First-principles data

We ran r2SCAN on Cs2RbFe3F9 [R-3m, rhombohedral] and found that its net spin moment is 0.27 μB/atom.

We ran PW91 on Mn2STe [P3m1] (remark: not the ground state) and found that its net spin moment is 2.39 μB/atom.

When SrCr2O4 [Pmn21, orthorhombic] is calculated with PBE+U, the net spin moment is 0.00 μB/atom.

We ran r2SCAN+rVV10 on CdI2-type FeCl2 (initially octahedrally coordinated, 1T) and found that its net spin moment is 1.33 μB/atom. Measurements on FeCl2 (R-3m) find a saturation moment per atom of 1.467 μB (single crystal, in a saturating field, 4.2 K, saturation magnetisation above the metamagnetic transition).

We ran HSE06 on TiBiFe2O6 [R3, rhombohedral] (P = 3 GPa) and found that its net spin moment is 0.10 μB/atom.

When rock-salt ErSb [Fm-3m, cubic] (-2% biaxial strain parallel to (111)) is calculated with LDA, the net spin moment is 1.31 μB/atom.

We ran r2SCAN+rVV10 on MgFeO3 [R-3, rhombohedral] (+1.5% biaxial strain parallel to (0001)) and found that its net spin moment is 0.40 μB/atom.

We ran PBEsol on Cs4MnAs2Cl12 [R-3m, rhombohedral] and found that its net spin moment is 0.26 μB/atom.

When FeNi [Pm-3m, cubic] is calculated with r2SCAN, the net spin moment is 1.92 μB/atom. As measured, Fe0.5Ni0.5 (alloy, Fm-3m) has a saturation moment per atom of 1.65 μB (magnetisation).

When CdCo2O3 [P3m1, trigonal] is calculated with revPBE (remark: not the ground state), the net spin moment is 0.99 μB/atom.

When antiperovskite MgCCo3 [Pm-3m, cubic] (ferromagnetic) is calculated with r2SCAN, the net spin moment is 0.75 μB/atom.

When HfVN2 [P4/mmm] (on the lattice of HfNbN2) is calculated with LAK, the net spin moment is 0.56 μB/atom.

We ran LDA on MnP-type FeAs [Pnma, orthorhombic] (+2.4% biaxial strain parallel to (010)) and found that its net spin moment is 0.00 μB/atom.

When MnPb [Pm-3m] is calculated with PBEsol, the net spin moment is 1.91 μB/atom.

We ran PBEsol+U on Rb2MnTe2 [Ibam, orthorhombic] (-0.75% biaxial strain parallel to (001)) and found that its net spin moment is 1.00 μB/atom.

When K2NiSe2O6 [R-3m, rhombohedral] is calculated with r2SCAN, the net spin moment is 0.00 μB/atom.